Computed values

Sr3Ta5O15 [P4/mmm], compare: mixture
functional: LDA
computed Eg (LDA): 0.00 eV

LiPtAl2 [Fm-3m], compare: mixture
functional: LDA
computed Eg (LDA): 0.00 eV

Cu2MgO4 [Fd-3m], compare: mixture
functional: LDA
computed Eg (LDA): 0.00 eV

SrAlO(BO3) [P2_12_12_1], compare: mixture
functional: LDA
computed Eg (LDA): 4.23 eV

Ti2FeRh5B2 [P4/mbm], compare: mixture
functional: LDA
computed Eg (LDA): 0.00 eV

Ba3SrCuO5 [Cmcm], compare: mixture
functional: LDA
computed Eg (LDA): 0.00 eV

BiF3 [Fm-3m], compare: structure
functional: LDA
computed Eg (LDA): 4.26 eV

FeGe2 [I4/mcm], compare: elements
functional: LDA
computed Eg (LDA): 0.00 eV
experiment: band gap = 0 eV (metallic, no gap)

Gd(OH)3 [P2_1], compare: structure
functional: LDA
computed Eg (LDA): 3.63 eV

B2O3 [Fdd2], compare: structure
functional: LDA
computed Eg (LDA): 5.44 eV
experiment: B2O3 (amorphous): optical gap = 7.2 eV

MgGaBO4 [I-4], compare: elements
functional: LDA
computed Eg (LDA): 4.18 eV

D022 NbAl3, compare: elements
functional: LDA
computed Eg (LDA): 0.00 eV
experiment: NbAl3 (tI8 (Al3Ti type), I4/mmm): band gap = 0 eV (a metal, no gap)

Ra2GdBiO6 [Fm-3m], compare: elements
functional: LDA
computed Eg (LDA): 1.85 eV

spinel MnO2, compare: structure
functional: LDA
computed Eg (LDA): 0.00 eV
experiment: MnO2 (phase not stated): band gap = 0.25 eV

Cs3Zr2Cl9 [R-3c], compare: mixture
functional: LDA
computed Eg (LDA): 0.31 eV

Ba2Fe(CN)6 [P-3], compare: mixture
functional: LDA
computed Eg (LDA): 3.94 eV

Ba2CrPaO6 [P4/mbm], compare: structure
functional: LDA
computed Eg (LDA): 1.02 eV

Bi3ThO4F5 [P2_1/m], compare: mixture
functional: LDA
computed Eg (LDA): 3.38 eV

TlHgF3 [Pm-3m], compare: mixture
functional: LDA
computed Eg (LDA): 1.33 eV

LuCuSe2 [P21/c], compare: mixture
functional: LDA
computed Eg (LDA): 0.88 eV

scheelite-type NaIO4 [I41/a], compare: mixture
functional: LDA
computed Eg (LDA): 1.74 eV

FrLiMgI4 [I222], compare: mixture
functional: LDA
computed Eg (LDA): 3.73 eV

Rb2PdC2 [P-3m1], compare: mixture
functional: LDA
computed Eg (LDA): 1.52 eV
experiment: optical gap = 2.77 eV (at the absorption edge's inflection point, at an unstated temperature, by diffuse reflectance, on a powder)

Ruddlesden-Popper Ba2PbO4 [I4/mmm], compare: elements
functional: LDA
computed Eg (LDA): 1.50 eV
experiment: band gap = 1.7 eV (tetragonal, powder)